Calculated properties

(11-20)-oriented Cs4CdAsP surface (R3m, no. 160), film 9.3 angstroms in thickness; DFT (PBEsol); calculated Eg: 0.42 eV
ordered Mg0.5Cd0.5Te (P3m1, no. 156); r2SCAN meta-GGA; mean atomic volume: 34.5 Å^3/atom
(001)-oriented TiWAl surface (Fmm2, no. 42), film 20.9 angstroms in thickness; WC; workfunction: 4.29 eV
BaCdAsF (P4/nmm); r2SCAN meta-GGA; formation energy per atom: -2.10 eV/atom
Sc6YGa3N10 (Amm2, no. 38); vdW-DF-C09 (remark: doubtful: it includes the strain energy of another functional's geometry); Sc3Ga2N5–Sc3Y2N5 mixing energy (I4/mmm endmembers as reference): 42.25 meV atom⁻¹
half-Heusler HfNiSn (F-43m); DFT (PBE); a-axis length: 6.115 Å [experimental value: a = 6.084 Å (diffraction)]
cubic CsSnBr3 (Pm-3m); DFT-LDA; calculated Eg: 0.40 eV
TaNb2CN2 (P3m1, no. 156), B-for-C substitution, site fraction 1/4; DFT (PBE); a-axis length: 3.001 Å; unit-cell edge length c: 8.637 Å; mean dopant-site bond length (CN = 6): 2.259 Å; relative variation of the volume per atom: 0.923 %
YSc2InN4 (I-4m2), (100) surface, 4.6 Å film; r2SCAN meta-GGA; ionization energy: 3.65 eV
ordered GaSe0.75S0.25 (P3m1, no. 156), neutral missing Se atom (site 1 of 3), supercell size: 32 atoms, reference: pure elements; MACE-MPA-0+D3(BJ) (machine-learned potential); energy of formation: 2.88 eV
H5As3O10 (P-1); r²SCAN+D4; calculated Eg: 3.70 eV
Li3AuH4O4 (Cm), sheet, 2 layers; PBE0@PBE (remark: doubtful); electron affinity: 3.02 eV
Pd2InSb (Pmn21), (100) surface, 7.9 Å film; DFT (PBEsol); mean distance to the closest neighbouring atom: 2.632 Å; separation of the film's two opposite outermost atomic planes: 6.306 Å; shortest interatomic contact: 2.587 Å
hafnium(IV) carbide (HfC) (Immm, no. 71); SCAN; DOS within ~0.4 eV of EF: 0.129 states/eV per atom
Au2Cu (P-3m1), neutral Au vacancy, 27-atom cell; DFT (PBE); average outward breathing displacement of the defect's nearest neighbours: -0.060 Å; displacement d_max of the most displaced host atom: 0.102 Å
WIrO4 (Cmmm), (010) surface, 13.4 Å film; DFT (PBE); workfunction: 4.84 eV
(0001)-oriented hexagonal niobium disilicide surface, film 11.0 angstroms in thickness; PET-OMat-S (machine-learned potential); surface energy σ: 1.87 J m-2
TiNb2TaC4 (P2/m, no. 10), Hf-for-Ta substitution, site fraction 1/4; DFT (PBEsol); substitutional energy: -0.49 eV
ordered ZnSe0.5Te0.5 (P3m1, no. 156); DFT (PBEsol); a-axis length: 4.131 Å; unit-cell edge length c: 6.795 Å; ρ: 5.577 g cm⁻³; mean distance to the closest neighbouring atom: 2.489 Å; average bond length from Zn to its 4 closest atoms: 2.538 Å
Cu2InGaO4 (P-3m1, no. 164); DFT (PBE); C44: 23.70 GPa
VCoSi (F-43m), Ge substituting for Si, 1 in 8; DFT-LDA (remark: doubtful: it includes the strain energy of another functional's geometry); substitutional energy: 0.47 eV
TlInBi2F8 (Cm); SevenNet-0 (machine-learned potential); mean atomic volume: 22.6 Å^3/atom
Mg2Sn2SiGeO10 (Cm, no. 8); SevenNet-0 (machine-learned potential); mean atomic volume: 11.9 Å^3/atom
monoclinic HfO2 (P21/c); rSCAN; calculated minimum vertical band gap: 4.635 eV [experimental value: smallest direct gap = 5.61 eV (monoclinic, powder, 300 K, diffuse reflectance)]